Computed values

Al₂AsP (P3m1)
functional: GFN1-xTB (tight binding)
volume: 21.5 Å³/atom

AsLi₃ (P6₃/mmc)
functional: DFT (PBEsol)
volume: 15.7 Å³/atom
expt.: volume = 16.27 Å³/atom (diffraction)

In2S3 (R-3c)
functional: PET-OMat-S (machine-learned potential)
volume: 22.9 Å³/atom
expt.: volume = 21.83 Å³/atom (diffraction)

O₄TiZr (Cm), under uniaxial strain of -1.6% in the [010] direction
functional: DFT-LDA
volume: 12.9 Å³/atom

Al₂NP (P6̄m2)
functional: PBE+D3
volume: 16.3 Å³/atom

C₃GeNb₄ (P4̄3m)
functional: DFT (PBE)
volume: 16.4 Å³/atom

Mo₃S₆Se₂W (Cm), pressure: 1.5 GPa
functional: PET-OMat-S+D3(BJ) (machine-learned potential)
volume: 17.6 Å³/atom

Cd2HgS3 (I-4m2)
functional: vdW-DF-cx
volume: 25.7 Å³/atom

MgZrBi2 (R-3m), -0.5% uniaxial strain along [0001]
functional: MACE-MPA-0 (machine-learned potential)
volume: 27.5 Å³/atom

GaAlNSb (P-6m2)
functional: revTPSS
volume: 20.2 Å³/atom

BeSeTeZn (P3m1)
functional: r2SCAN meta-GGA
volume: 22.9 Å³/atom

Mg₃O₄Zn (Pm3̄m)
functional: r2SCAN+rVV10
volume: 9.3 Å³/atom

BiFeO₃ (R3c)
functional: DFT (PBEsol)
remark: not the ground state
volume: 11.5 Å³/atom
expt.: volume = 12.36 Å³/atom (296 K, diffraction)

AlGa₃Sb₄ (P4̄3m), under uniaxial strain of -2.4% in the [111] direction
functional: PET-MAD-S 1.6+D3(BJ) (machine-learned potential)
volume: 28.2 Å³/atom

Al₃Ni₅ (Cmmm), -2% isotropic strain within the (001) plane
functional: DFT (PBEsol)
volume: 11.1 Å³/atom

HfN₂W₂Zr (P4mm)
functional: DFT-LDA
volume: 13.0 Å³/atom